First-principles data

* LiNi₂P₂ (I4/mmm, no. 139): DFT (PBEsol) intrinsic resistivity at 300 K 19.2 μΩ cm
* SrZn2 (Imma): DFT (r2SCAN) volume per atom 23.4 Å3/atom [observed: volume = 24.28 Å³/atom (diffraction)]
* CdSb₂O₆ (P3̄1m, no. 162): hybrid DFT (HSE06) theoretical Eg^dir 3.87 eV
* Heusler Ru₂MnSi (Fm3̄m, no. 225): DFT (r2SCAN) density 9.30 g/cm^3, cohesive energy (E_coh) 5.69 eV atom⁻¹, DOS at EF 0.49 per eV per atom
* CsCuMgTe₂ (Cccm, no. 66): r²SCAN+rVV10 net magnetization 0.00 μ_B/atom
* CaRhH₃ (Pm3̄m, no. 221): phonons alone in PBEsol, at 300 K electron mean free path at 300 K 58.8 nm
* VRuAs (F4̄3m, no. 216): r²SCAN, of the electrons alone, at long wavelengths n 5.044, birefringence magnitude 0.000
* rhombohedral WS₂: r²SCAN+D4 volume per atom 18.2 Å3/atom [observed: volume = 17.74 Å³/atom (diffraction)]
* alpha-CsSnBr₃: r²SCAN+rVV10 volume per atom 38.5 Å3/atom
* Si₂P₄O₃F₂ (P2₁, no. 4), gap: G0W0, wavelength: 589, thickness: 500: G₀W₀@r²SCAN theoretical G0W0 band gap to which the spectrum is shifted 2.08 eV
* ScTeI (Pmmn): DD-r²SCANH with spin-orbit coupling energy by which the lowest direct gap exceeds the band gap with the DD-r2SCANH functional 0.07 eV
* RbTlF₄ (Pbcm, no. 57): DFT (r2SCAN) net magnetization 0.00 μ_B/atom
* 1T-TaS₂: r²SCAN+rVV10 hyperbolic bandwidth 0.39 eV, C*ab 21, L* 70, red–green coordinate a* -3, b* 21, smallest principal value of ħω_p 1.83 eV
* Hg2InSe3I (P1): r²SCAN+rVV10 effective hole mass mh* along the direction of largest mass 2.65 mₑ, splitting between the top two valence bands at the VBM 0.08 eV, closest approach in energy of the next band to the lowest conduction band in the vicinity of the CBM 1.05 eV, smallest energy separation to the next band among states near the valence band maximum 0.02 eV, energy of the lowest opposite-spin conduction state above the conduction band minimum 0.00 eV, depth of the highest opposite-spin valence state below the valence band maximum 0.00 eV
* Cs2HgO2 (I4/mmm): DFT (r2SCAN) volume per atom 28.4 Å3/atom [observed: volume = 27.46 Å³/atom (diffraction)]
* LiPtO₂ (Pmmm, no. 47): DFT (r2SCAN) E_f -1.15 eV atom⁻¹
* Lu₄RuOs (P4/mmm, no. 123): DFT (PBEsol) ω_log 10.5 meV, λ × mean-squared phonon energy 23 meV²
* YTiGe (P4/nmm, no. 129): DFT (r2SCAN) square root of the Fermi-surface average of v_F² 4.18 10⁵ m/s, plasma frequency anisotropy ωp,max/ωp,min 1.86
* NbZn₂Ga (P4/mmm, no. 123): DFT (PBEsol) electrical resistivity due to phonon scattering at 300 K along the least resistive direction 6.67 μΩ cm, resistivity anisotropy ρ_max/ρ_min 1.11, phonon-limited electrical resistivity at 77 K from the Ziman formula 0.87 μΩ cm, phonon-limited temperature coefficient of resistivity α (300 K) 0.37 % per K, Drude transport lifetime τtr at T = 300 K 28.3 fs, plasma frequency (PBEsol) 5.01 eV
* LiCa (Pm-3m): PBEsol with the coupling to phonons electronic specific heat coefficient γ 5.00 mJ/(mol K²)
* KCu2NbS4 (Ama2): r²SCAN+rVV10 electron effective mass m* 2.45 mₑ
* BaPO₃ (P321, no. 150): DFT (r2SCAN) E_f -2.93 eV atom⁻¹
* Ca4IrN3 (P21/m): DFT (PBEsol) net magnetization 0.00 μ_B/atom
* LaAgSe₂ (P2₁/c, no. 14): DFT (r2SCAN) E_f -1.53 eV atom⁻¹